First-principles data

| Formula | Symmetry | System | Theory | Remark | Result | experiment |
|---|---|---|---|---|---|---|
| tetragonal YGaN2 | P-4m2 | in the unit cell of InGaN2 | PBE0 | - | calculated smallest direct gap 3.941 eV | - |
| monoclinic LaAlTa2O8 | C2 | - | DFT (r2SCAN) | - | calculated band gap 3.93 eV | - |
| tetragonal Sr2AlBiO6 | P4/mmm | - | MACE-MPA-0 (machine-learned potential) | - | elastic constant C44 78.15 GPa | - |
| normal spinel magnesium orthostannate | - | - | DFT (LDA) | doubtful: it includes the strain energy of another functional's geometry | formation energy -2.41 eV/atom | - |
| rammelsbergite (nickel diarsenide) | Pnnm | - | SevenNet-l3i5 (machine-learned potential) | - | formation energy -0.27 eV/atom | - |
| trigonal Al4B2N3P3 | P3m1 | - | SCAN | - | density of states within about 0.4 eV of the Fermi level 0.178 states/eV per atom | - |
| trigonal ScIn2GaN4 | P3m1 | at p = 7.5 GPa | DFT-PBE | - | volume 13.9 Å³/atom | - |
| rhombohedral Li2GeMoS6 | R-3 | - | DFT (LDA) | doubtful: it includes the strain energy of another functional's geometry | formation energy -0.60 eV/atom | - |
| rhombohedral PdAu | R-3m | biaxial ε∥ = +0.8%, (0001) plane | EAM (force field) | - | lowest optical phonon at the zone centre (negative if imaginary) 71.44 cm⁻¹ | - |
| ordered Sn0.5Ge0.5F4 | - | 2D sheet | DFT (r2SCAN) | - | electron affinity 6.50 eV | - |
| monoclinic Fe2CoPdNi4 | C2/m | - | MACE-MPA-0 (machine-learned potential) | - | shear modulus (Hill average) 94.92 GPa; Young's modulus (Hill average) 245.0 GPa; Poisson's ratio (Hill average) 0.290; longitudinal speed of sound in a polycrystal 5.995 km/s; transverse speed of sound in a polycrystal 3.259 km/s; elastic Debye temperature 474.3 K | - |
| 4H-tin disulfide | P6_3mc | - | LAK | doubtful: it includes the strain energy of another functional's geometry | formation energy -0.50 eV/atom | SnS2 (P-3m1): formation enthalpy = -167 kJ/mol (298 K) |
| orthorhombic Pb3CdSeTe3 | Pmmm | - | DFT-PBEsol | - | volume 30.6 Å³/atom | - |
| trigonal ordered MoS1.5Se0.5 | P3m1 | +1.5% [1-100] uniaxial strain | rSCAN | doubtful: it includes the strain energy of another functional's geometry | energy relative to the unstrained cell -1.234 meV/atom | - |
| orthorhombic lithium gallate | Pna2_1 | -1.5% strain along [010], no Poisson relaxation | HSE06@PBE | - | calculated band gap 5.08 eV | unstrained LiGaO2 (Pna21): band gap = 5.6 eV (powder, optical band gap) |
| trigonal ordered Ge0.25Si0.75C | P3m1 | - | DFT-PBEsol | - | calculated smallest direct gap 3.187 eV | - |
| rhombohedral bismuth ferrite | R3m | at p = 4 GPa | DFT (r2SCAN) | - | magnetic moment 0.82 μB/atom | BiFeO3 (perovskite): saturation moment per atom = 0.01 μB (in a saturating field, 5 K, weak ferromagnetism of canted antiferromagnet, epitaxial film, SQUID magnetometry) |
| tetragonal ordered MgSe0.4Te0.6 | I-4m2 | - | DFT-PBEsol | doubtful | hole mass (harmonic mean over directions) 0.459 m_e | - |
| TaWMo2Se8 | Pmm2 | - | PBE+D3(BJ) | doubtful | density of states within about 0.4 eV of the Fermi level 0.272 states/eV per atom | - |
| defect chalcopyrite mercury gallium selenide | I-4 | biaxial ε∥ = -1%, (001) plane | DFT-PBEsol | - | volume 25.2 Å³/atom | - |
| tetragonal Pb2TiTaO6 | P4/mmm | - | DFT-PBE | - | density of states within about 0.2 eV of the Fermi level 0.306 states/eV per atom | - |
| rhombohedral Cs4CdNi3F12 | R-3m | biaxial ε∥ = +2.4%, (0001) plane | DFT (r2SCAN) | - | lattice constant a 6.353 Å; lattice constant c 29.46 Å; density 5.071 g/cm³; mean distance to the nearest neighbour 2.251 Å; shortest distance from Cd to its first shell of neighbours 2.276 Å; longest distance from Cd to its first shell of neighbours 2.276 Å | unstrained Cs4CdNi3F12 (R-3m): a = 6.21, c = 30 Å (diffraction) |
| FeCo2Pt | Pmmm | - | DFT-PBEsol | - | formation energy -0.03 eV/atom | - |
| orthorhombic aluminum tantalate | Cmc2_1 | biaxial ε∥ = +2.25%, (001) plane | DFT-PBEsol | - | lattice constant a 3.706 Å; lattice constant b 16.31 Å; lattice constant c 4.806 Å; density 6.219 g/cm³; mean distance to the nearest neighbour 1.850 Å; shortest distance from Al to its first shell of neighbours 1.814 Å | unstrained AlTaO4 (alumotantite, Pbcn): density = 7.47 g/cm³ |
| orthorhombic SrPbRu2O6 | Pmma | Pmma-type order, 33% pairs of dissimilar atoms | r2SCAN+rVV10 | doubtful: it includes the strain energy of another functional's geometry | formation energy -1.64 eV/atom | - |
| Ni2Ge | P63/mmc | - | DFT-PBEsol | - | density of states within about 0.2 eV of the Fermi level 0.642 states/eV per atom | - |
| zinc-blende ZnS | F-43m | - | DFT-PBE | - | volume 20.2 Å³/atom | volume = 19.09 Å³/atom (diffraction) |
| tetragonal Fe2Co2PdNi | P4/mmm | - | DFT-PBE | - | formation energy 0.02 eV/atom | - |
| tetragonal LaSbTe | P4/nmm | biaxial ε∥ = +1.6%, (110) plane | DFT-PBE | - | volume 32.3 Å³/atom | - |
| Ti5CN4 | R-3m | - | DFT-PBE | - | density of states within about 0.2 eV of the Fermi level 0.399 states/eV per atom | - |
| hexagonal Mn2SbCl | P-6m2 | - | MACE-MPA-0 (machine-learned potential) | without LO-TO splitting | highest zone-center phonon 143 cm-1 | - |
| rhombohedral BaTiO3 | R3m | +1.6% uniaxial strain along [0001], other dimensions held | GW (G0W0 from LDA) | - | calculated smallest direct gap 4.550 eV | unstrained BaTiO3 (P4mm): smallest direct gap = 3.05 eV (298 K, optical absorption) |